When TiO2 (P42/mnm) is measured, the volume is 10.39 Å³/atom (300 K, diffraction). Buckingham (force field) predicts that TiO2 [Pnma] (remark: doubtful: it relaxed to a cell whose proportions differ from the given one's by over 8%) has a V/N of 17.2 Å³/atom.
DFT (PBEsol) predicts that Ti4CN3 [Pm-3m, #221] (at 7.5 GPa) has a V/N of 9.2 Å³/atom.
As measured, ZnSiO3 (C2/c) has a volume of 11.05 Å³/atom (diffraction). DFT (PBE) gives ZnSiO3 [C2/m] a V/N of 9.8 Å³/atom.
DFT (PBEsol) predicts that Ti5C2N3 [R-3m, #166] (+2% equibiaxial strain in (0001)) has a V/N of 9.8 Å³/atom.
rev-vdW-DF2 predicts that PbGe3S2Se2 [Imm2, #44] has a V/N of 23.5 Å³/atom.
PET-OMat-S (machine-learned potential) predicts that PbSnS3 [Pnma] has a V/N of 25.2 Å³/atom.
PET-MAD-S 1.6+D3(BJ) (machine-learned potential) predicts that In2AlGaSSe3 [P3m1, #156] (+1.6% [1-100] uniaxial strain) has a V/N of 26.3 Å³/atom.
PET-OMat-S (machine-learned potential) gives Fe3Co2Ni [P-3m1, #164] (+0.75% equibiaxial strain in (0001)) a V/N of 11.6 Å³/atom.
SevenNet-l3i5 (machine-learned potential) gives In2GeSiO7 [Cm, #8] a V/N of 12.9 Å³/atom.
DFT (PBE) predicts that La2TlAlO6 [P4/mmm, #123] has a V/N of 13.6 Å³/atom.
PET-OMAD-S (machine-learned potential) gives InGaB2N4 [R3m, #160] a V/N of 9.4 Å³/atom.
DFT (PBE) predicts that ZrSi4C5 [I-4, #82] has a V/N of 11.5 Å³/atom.
PET-OMAD-S+D3(BJ) (machine-learned potential) gives TeBr2 [P42/mnm, #136] (at 2 GPa) a V/N of 30.1 Å³/atom.
PBE+D3(BJ) gives VSn3S6Se2 [P2/m, #10] (+1.6% equibiaxial strain in (001)) a V/N of 22.2 Å³/atom.
PET-OMat-S (machine-learned potential) predicts that ZnFe2Se4 [Fd-3m] (remark: not the ground state) has a V/N of 19.2 Å³/atom.
revTPSS predicts that TiZrCN [P4/mmm] (+1.5% uniaxial strain along [100]) has a V/N of 11.4 Å³/atom.